## Be5MgS2Te4 (space group P3m1), uniaxial strain ε = +3% along [0001]
DFT (PBEsol) results
remark: without LO-TO splitting
highest zone-center phonon: 579 cm⁻¹

## Th4Si3GeSe4 (space group C2/m)
HISS results
remark: doubtful: the cell and its end members may not have kept one structure
energy of mixing from ThSiSe and ThGeSe in the I4/mmm structure: 1.107 meV/atom

## BaSrCaSiCl2 (space group Imm2)
r2SCAN meta-GGA results
density: 3.128 g/cm³
mean distance to the nearest neighbour: 3.047 Å
mean distance from Ba to its 6 nearest neighbours: 3.223 Å
mean distance from Ca to its 6 nearest neighbours: 3.181 Å

## LaLu2NO2 (space group P-3m1)
BEEF-vdW results
volume: 14.8 Å³ per atom

## IrSr2H5 (space group I4mm)
vdW-DF-C09 results
lowest optical phonon at the zone centre (negative if imaginary): 117.6 cm⁻¹

## Sc2SSe2 (space group Immm), P = 2 GPa
DFT (PBEsol) results
volume: 21.4 Å³ per atom

## SnMgCa (space group Pnma)
HSE06 hybrid DFT results
calculated band gap: 0.00 eV

## FeRh2In (space group R-3m)
HSE06 hybrid DFT results
remark: not the ground state
volume: 14.9 Å³ per atom

## SnPbSSe (space group R3m), P = 2 GPa
DFT (PBEsol) results
volume: 25.2 Å³ per atom

## SnPt2HfCa (space group I-4m2)
PET-OMat-S (machine-learned potential) results
elastic constant C44: 20.53 GPa
Poisson's ratio (Hill average): 0.397
longitudinal speed of sound in a polycrystal: 3.513 km/s
transverse speed of sound in a polycrystal: 1.451 km/s
elastic Debye temperature: 173.5 K

## In2Ge2O7 (space group Fd-3m)
HLE16 results
calculated band gap: 2.12 eV
experiment: In2Ge2O7 (C2/m): band gap = 4.43 eV

## PbCl2 (space group P21/m)
vdW-DF2 results
volume: 32.1 Å³ per atom
experiment: PbCl2 (Pnma): volume = 25.91 Å³/atom (diffraction)